Benchmark for MnHg (P4/mmm)

### Volume
| source | value | notes |
|---|---|---|
| DFT (r2SCAN) | 18.26 Å³/atom | calculated |
| experiment | 17.91 Å³/atom | diffraction |